DFT results

DFT-LDA run on CSi2 (P3m1), (11-20) surface, 6.4 Å film (remark: doubtful: the gap is so narrow that the bands may be crossed or inverted) finished: calculated smallest direct gap = 0.381 eV
HSE06@PBE run on massicot (plumbous oxide), 2D slab, 1L finished: calculated smallest direct gap = 3.934 eV; vs observed: bulk PbO (P4/nmm): smallest direct gap = 2.84 eV (300 K, optical absorption)
HSE06@PBE run on thortveitite-type cadmium diarsenate, (110) surface plane, film 5.6 angstroms in thickness finished: calculated smallest direct gap = 3.766 eV
HSE06@PBE run on In2GaP3 (P3m1), (11-20) surface, 6.1 Å film finished: calculated smallest direct gap = 1.508 eV
PBE+D3(BJ) run on orthorhombic CsNa2BO3 (#59), (100) surface plane, film 14.7 angstroms in thickness finished: calculated smallest direct gap = 2.112 eV
HSE06 hybrid DFT run on diamond cubic elemental silicon finished: calculated smallest direct gap = 3.339 eV; vs observed: smallest direct gap = 3.35 eV (diamond, 0 K, at zone centre)
HSEsol run on Sc2BiO4Br, (101)-oriented film, around 7 Å in thickness, indices relative to the ordered structure's axes, outermost O exchanged for Se finished: calculated smallest direct gap = 3.877 eV
GGA-PBEsol run on trigonal Cd2AsBr (#156), (11-20) surface plane, film 6.2 angstroms in thickness finished: calculated smallest direct gap = 0.415 eV
GGA-PBE run on Ga2PAs (R3m), (11-20) surface, 5.8 Å film finished: calculated smallest direct gap = 0.496 eV; vs observed: GaP0.5As0.5 (alloy, F-43m): smallest direct gap = 2.04 eV (polycrystal, 1e+17 carriers per cm³, 300 K, electroreflectance)
GGA-PBE run on scheelite-type zirconium orthogermanate, (001) surface plane, film 5.3 angstroms in thickness finished: calculated smallest direct gap = 3.793 eV
HSE06 hybrid DFT run on tetragonal ordered Hf0.5Zr0.5Se2 (#119), (100) surface plane, film 7.9 angstroms in thickness (remark: doubtful: the cell's symmetry or starting geometry may have kept it from a lower structure) finished: calculated smallest direct gap = 1.444 eV
r2SCAN meta-GGA run on rhombohedral LiScTe2 (#160) finished: calculated smallest direct gap = 2.113 eV